formula, space group, functional, result, expt.
Fe3V5O16, P2, HSE06, calculated E_gap 1.1 eV, -
Nb6PtGe, Pm-3, r2SCAN, Nb–Nb nearest-neighbor distance 2.57 angstrom; nearest-neighbour bond length d(Nb–Pt) 2.88 angstrom; nearest-neighbour bond length d(Nb–Ge) 2.89 angstrom, -
Cs2Zn(N3)4, "Pca21, no. 29", r2SCAN, mean atomic volume 18 A^3/atom, volume = 18.31 Å³/atom (diffraction)
C10H8BrN, "P21/c, no. 14", r2SCAN+rVV10, average electron effective mass 2.40 m0, -
MnNi9Zn2, P4/mmm, r2SCAN, unscreened free-carrier plasma energy ħω_p 5.12 eV; lowest principal unscreened plasma frequency 4.93 eV; lowest plasmon energy 11.27 eV; −ε1/ε2 at 633 nm 0.52; solar absorptance at zero transmittance 33 %; visible light transmittance of a 10 nm film 22 %, -
Rb3Al2P3, "P21/m, no. 11", r2SCAN+rVV10, hole effective mass along b 0.88 m0; mh* (∥ c) 1.3 m0, -
La2Ir5AlB2, "P4/mbm, no. 127", r2SCAN, real relative permittivity (n² − k²) at 633 nm 7.0; imaginary part of the dielectric constant at a wavelength of 633 nm 18, -
ScZnGaGe, "Pmmm, no. 47", r2SCAN, elastic tensor component C11 167 GPa; elastic tensor component C12 60.0 GPa; elastic tensor component C13 54.6 GPa; elastic tensor component C22 146 GPa; elastic tensor component C23 63.7 GPa; elastic tensor component C33 110 GPa, -
Ag7As, "Fm-3m, no. 225", r2SCAN, Vzz at the As nucleus 0.00 ×10²¹ V/m², -
Mg2SbN, "R-3m, no. 166", r2SCAN, elastic tensor component C11 206 GPa; elastic tensor component C12 59.5 GPa; elastic tensor component C13 13.6 GPa; elastic tensor component C33 154 GPa; elastic tensor component C44 16.9 GPa; elastic tensor component C14 -9.0 GPa, -
NiZrSnSe3, "Cmcm, no. 63", r2SCAN+rVV10, number of 4p electrons per selenium atom in filled states 4.5; DOS-weighted average of E − EF over occupied Se 4p states -3.96 eV, -
Cu7Mn11O24, "P1, no. 1", r2SCAN+U, electronic density of states at the Fermi level N(EF) 0.059 per eV per atom, -
LiNbRuSn, F-43m, r2SCAN + spin-orbit coupling, valence-band spin splitting Δv 0.00 meV; conduction-electron spin splitting 0.00 meV; spin-splitting coefficient αCB 0.06 eV Å, -
La2Pd3ZnGa4, P-4m2, r2SCAN, electronic density of states at the Fermi level N(EF) 0.69 per eV per atom, -
LaPdZn, "P63/mmc, no. 194", r2SCAN, mean atomic volume 23 A^3/atom, -
RhVSe4, "Cm, no. 8", r2SCAN+rVV10, R(450 nm) 45 %; R(550 nm) 44 %; R(633 nm) 44 %; R(650 nm) 44 %, -
Ca3Rh2Sb3, "Cmcm, no. 63", r2SCAN, L* 71; color coordinate a* 2; CIE 1976 b* coordinate 7; chroma (C*ab) 7, -
Gd2Co7B3, "P6/mmm, no. 191", r2SCAN, formation enthalpy -0.3 eV atom⁻¹, -
Ba2SrHf2O7, "I4/mmm, no. 139", r2SCAN, mean net atomic charge of Ba from Bader analysis 1.54 e; mean net atomic charge of Sr from Bader analysis 1.65 e; mean net atomic charge of Hf from Bader analysis 2.67 e; mean net atomic charge of O from Bader analysis -1.44 e, -
Ta2Co3P, P63/mmc, r2SCAN, plasma frequency ωp 2.99 eV; Fermi-surface rms average of vF 2.44 ×10⁵ m/s; bulk resistivity × electron mean free path 14.6 ×10⁻¹⁶ Ω m²; minimum plasma energy ħω_p 2.43 eV; ħω_p (max) 3.88 eV; resistivity–mean free path product along the best axis 9.58 ×10⁻¹⁶ Ω m², -
K3NaPt2O6, C2/m, r2SCAN + spin-orbit coupling, valence-band spin splitting Δv 0.00 meV; valence-band spin-splitting coefficient α 0.00 eV Å; conduction-electron spin splitting 0.00 meV; spin-splitting coefficient αCB 0.00 eV Å, -
LiTl(IO3)4, "P-1, no. 2", r2SCAN+rVV10, average electron effective mass 1.40 m0, -
Remeika phase Gd3Co4Sn13, -, HSE06, calculated E_gap 0.0 eV, -
C6H6LaNO8S, "P-1, no. 2", r2SCAN+rVV10 shifted to the HSE06 gap, "E_onset (direct absorption, α = 1/μm) 4.11 eV; calculated absorption threshold measured from the band-gap energy 0.00 eV; E_onset (direct absorption, α = 10/μm) 4.11 eV; α_direct at λ = 589 nm 0.00 per μm; ideal solar cell efficiency for a 0.5 μm thick absorber with direct absorption only 0.0 %", -